DFT results

We ran DFT-r2SCAN on platinum diantimonide in Fm-3m and found that its near-Fermi-level density of states (DOS, window half-width ≈ 0.2 eV) is 0.316 states/eV per atom, its polarization-averaged intraband plasma energy is 4.882 eV and its ρ × λ (directional average) is 18.45 10⁻¹⁶ Ω m².

We ran OFR2 on Co4 Mn1 Sc1 in F-43m (with the lattice vectors of YMnCo4) and found that its near-Fermi-level density of states (DOS, window half-width ≈ 0.2 eV) is 1.046 states/eV per atom, its spin polarization near the Fermi level is -76.10 % and its largest atomic spin magnetic moment is 3.748 μ_B.

When Cu2ZnGeSe3Te in Cm is calculated with optB86b-vdW, the near-Fermi-level density of states (DOS, window half-width ≈ 0.2 eV) is 0.064 states/eV per atom.

We ran AM05 on trimanganese silicide in Pm-3m (with the lattice vectors of Mn3Ge) and found that its near-Fermi-level density of states (DOS, window half-width ≈ 0.2 eV) is 1.210 states/eV per atom, its mean Fermi velocity ⟨v_F⟩ is 1.431 10⁵ m/s, its spin polarization near the Fermi level is -47.87 % and its largest atomic spin magnetic moment is 2.388 μ_B. As measured, unstrained Mn3Si (Fm-3m) has an ordered moment of 1.72 μB (single crystal, for Mn, single-crystal neutron diffraction).

When Ge1 Ni2 Sc2 Si1 in P-6m2 is calculated with DFT-r2SCAN (remark: doubtful), the near-Fermi-level density of states (DOS, window half-width ≈ 0.2 eV) is 0.444 states/eV per atom.

We ran DFT-r2SCAN on A15 Ta3Au in Pm-3n (-1% biaxial strain in the (001) plane) and found that its near-Fermi-level density of states (DOS, window half-width ≈ 0.2 eV) is 1.381 states/eV per atom, its energy difference ΔE with respect to the unstrained lattice is 5.133 meV per atom and its ⟨σ_∥⟩ (tension positive) is -4.762 GPa.

We ran DFT-r2SCAN on Ca2 Mg1 Ru2 in Immm and found that its near-Fermi-level density of states (DOS, window half-width ≈ 0.2 eV) is 0.316 states/eV per atom.

We ran DFT-PBEsol on copper monoxide in P4_2/mmc and found that its near-Fermi-level density of states (DOS, window half-width ≈ 0.2 eV) is 0.557 states/eV per atom and its mean Fermi velocity ⟨v_F⟩ is 2.974 10⁵ m/s.

When MnPd5 in P-62m (+4.5% shear strain between [1-100] and [11-20]) is calculated with vdW-DF2 (remark: not the ground state), the near-Fermi-level density of states (DOS, window half-width ≈ 0.2 eV) is 1.099 states/eV per atom, the spin polarization near the Fermi level is 11.31 % and the largest atomic spin magnetic moment is 4.061 μ_B.

We ran DFT-HSE06 on VTiSiC3 in P3m1 and found that its near-Fermi-level density of states (DOS, window half-width ≈ 0.2 eV) is 0.256 states/eV per atom.

When Cu1 Ru2 W1 in Ama2 is calculated with DFT-r2SCAN, the near-Fermi-level density of states (DOS, window half-width ≈ 0.2 eV) is 0.723 states/eV per atom.

When Ge1 Si2 Ta6 in P-62m is calculated with DFT (LDA), the near-Fermi-level density of states (DOS, window half-width ≈ 0.2 eV) is 0.845 states/eV per atom.

When Hf2 O1 Si1 in P6_3/mmc (under biaxial strain of +1% in the (0001) plane) is calculated with WC, the near-Fermi-level density of states (DOS, window half-width ≈ 0.2 eV) is 0.307 states/eV per atom.

When A15 V3Au in Pm-3n is calculated with optB88-vdW, the near-Fermi-level density of states (DOS, window half-width ≈ 0.2 eV) is 1.780 states/eV per atom.

When C1 Ge4 in R3m (under biaxial strain of +3% in the (0001) plane) is calculated with DFT-r2SCAN, the near-Fermi-level density of states (DOS, window half-width ≈ 0.2 eV) is 0.093 states/eV per atom, the energy difference ΔE with respect to the unstrained lattice is 19.48 meV per atom and the ⟨σ_∥⟩ (tension positive) is 5.346 GPa.

When Cu1 V1 in Cmmm is calculated with DFT-r2SCAN, the near-Fermi-level density of states (DOS, window half-width ≈ 0.2 eV) is 1.031 states/eV per atom and the mean Fermi velocity ⟨v_F⟩ is 2.858 10⁵ m/s.

We ran DFT (LDA) on stannous selenide in P3m1 (under biaxial strain of -2.4% in the (0001) plane) and found that its near-Fermi-level density of states (DOS, window half-width ≈ 0.2 eV) is 0.074 states/eV per atom.

When BaCuAs in P63/mmc is calculated with DFT (LDA), the near-Fermi-level density of states (DOS, window half-width ≈ 0.2 eV) is 0.156 states/eV per atom.

We ran DFT-r2SCAN on C4 Si2 V1 W1 in P3m1 and found that its near-Fermi-level density of states (DOS, window half-width ≈ 0.2 eV) is 0.302 states/eV per atom.

When Au1 In1 Sn2 in I-4m2 (with the lattice vectors of AuAg2In) is calculated with optB88-vdW, the near-Fermi-level density of states (DOS, window half-width ≈ 0.2 eV) is 0.354 states/eV per atom.

When Al1 In2 Mg1 Sr2 in Cm (+0.75% [010] uniaxial strain) is calculated with DFT-r2SCAN, the near-Fermi-level density of states (DOS, window half-width ≈ 0.2 eV) is 0.383 states/eV per atom, the energy difference ΔE with respect to the unstrained lattice is 0.374 meV per atom and the axial stress under uniaxial loading (tensile positive) is 0.508 GPa.

When Ag1 Ge2 Ir1 Sr1 in I-4m2 is calculated with DFT-HSE06, the near-Fermi-level density of states (DOS, window half-width ≈ 0.2 eV) is 0.392 states/eV per atom.

When Ir2 Pd1 Zn3 in Cmmm is calculated with DFT (LDA), the near-Fermi-level density of states (DOS, window half-width ≈ 0.2 eV) is 0.462 states/eV per atom.

When ordered Hf0.5Zr0.5Mn2 in F-43m (+1% axial strain along [110] at fixed cross-section) is calculated with DFT-HSE06, the near-Fermi-level density of states (DOS, window half-width ≈ 0.2 eV) is 0.695 states/eV per atom, the spin polarization near the Fermi level is -38.46 % and the largest atomic spin magnetic moment is 3.837 μ_B.